{"compound": "gallium(II) selenide", "space_group": "Fm-3m", "method": "LDA", "volume [Å³/atom]": 19.4, "expt.": "GaSe (P63/mmc): volume 24.13 Å³/atom (diffraction)"}
{"compound": "Lu3Sb5O12", "space_group": "I-43m", "method": "PBEsol", "volume [Å³/atom]": 15.0}
{"compound": "Nb2Ti3HfN6", "space_group": "P3m1", "method": "PBEsol", "volume [Å³/atom]": 10.1}
{"compound": "CdLi3", "space_group": "Fm-3m", "method": "PBEsol", "volume [Å³/atom]": 17.7}
{"compound": "Al2Ga2InP5", "space_group": "R3m", "method": "PET-MAD-S 1.6 (machine-learned potential)", "volume [Å³/atom]": 21.4}
{"compound": "Te8Se", "space_group": "C2", "method": "LDA", "volume [Å³/atom]": 31.1}
{"compound": "TiVHf2Si4", "space_group": "Pm", "method": "SevenNet-0 (machine-learned potential)", "volume [Å³/atom]": 15.8}
{"compound": "RuCoNiSi6", "space_group": "P3m1", "system": "-1% uniaxial strain along [11-20]", "method": "PBE", "volume [Å³/atom]": 13.7}